Compound & Symmetry & Case & Functional & Remark & Result & expt. \\
\hline
ordered Pd$_{5}$Zn$_{0.5}$Hg$_{0.5}$ & C2/m & - & r²SCAN+D3(BJ)-ATM+SOC & - & V/N 15.0 Å³/atom & - \\
YCoNiB$_{2}$ (yttrium cobalt nickel boride) & I$\bar{4}$m2 & - & DFT-HSE06 & - & calculated bandgap energy 0.00 eV & - \\
Mo$_{2}$Ru$_{3}$Ag$_{3}$ intermetallic & Amm2 & - & MACE-MPA-0 (machine-learned potential) & - & formation enthalpy 0.41 eV atom⁻¹ & - \\
ordered Sr$_{0.75}$Ca$_{0.25}$S & Pm$\bar{3}$m & - & DFT-r2SCAN & - & lowest Γ-point phonon frequency excluding acoustic modes (imaginary reported as negative) 87.66 cm⁻¹; one-third of the trace of the high-frequency dielectric tensor 4.350; long-wavelength index of refraction (isotropic average) 2.086; linear birefringence (e-ray index minus o-ray index) 0.000 & - \\
Be$_{3}$Hg$_{2}$SSe$_{4}$ & R3m & - & HISS & - & calculated bandgap energy 1.15 eV & - \\
CsZnGaF$_{6}$ (cesium zinc gallium fluoride) & P312 & on the lattice of CsZnAlF6 & DSH & - & calculated minimum direct energy gap 12.01 eV & - \\
YTaO$_{4}$ (yttrium tantalate) & Cmc2$_{1}$ & - & DFT-PBEsol & without LO-TO splitting & top zone-centre optical mode 884 cm⁻¹ & YTaO4 (C2/c): highest zone-centre phonon = 825 cm⁻¹ (powder, Raman at room temperature) \\
Ca$_{2}$SiF$_{8}$ & C2/m & - & DFT-PBEsol & - & V/N 12.3 Å³/atom & - \\
Zr$_{2}$PbAsTe$_{2}$ & P$\bar{4}$m2 & - & DFT (LDA) & without LO-TO splitting & top zone-centre optical mode 209 cm⁻¹ & - \\
Nb$_{3}$Te$_{2}$ (niobium telluride) & I4/mmm & +1% biaxial strain in the (001) plane & rVV10 & - & lowest Γ-point phonon frequency excluding acoustic modes (imaginary reported as negative) 48.63 cm⁻¹ & - \\
Hf$_{2}$ZrSe$_{2}$Te$_{4}$ & P3m1 & -1.6% uniaxial strain along [11-20] & rVV10 & - & near-Fermi-level density of states (DOS, window half-width ≈ 0.2 eV) 0.250 states/eV per atom; strain energy per atom 1.581 meV per atom; uniaxial stress (tension positive) -1.051 GPa & - \\
Sr2AuGa3 & P-6m2 & - & MS2 & doubtful: it includes the strain energy of another functional's geometry & formation enthalpy -0.55 eV atom⁻¹ & - \\
ordered Cs$_{0.5}$Rb$_{0.5}$HTe & Pm & - & DD-PBE0 & - & calculated minimum direct energy gap 4.431 eV & - \\
Sc$_{3}$Ir$_{2}$Ag intermetallic & Cmmm & - & DFT (LDA) & doubtful: it includes the strain energy of another functional's geometry & formation enthalpy -0.81 eV atom⁻¹ & - \\
damiaoite (PtIn$_{2}$) & - & - & DFT-HSE06 & without LO-TO splitting & top zone-centre optical mode 137 cm⁻¹ & - \\
BaMg$_{2}$In$_{2}$ intermetallic & I4/mmm & - & DFT (LDA) & - & near-Fermi-level density of states (DOS, window half-width ≈ 0.2 eV) 0.529 states/eV per atom & - \\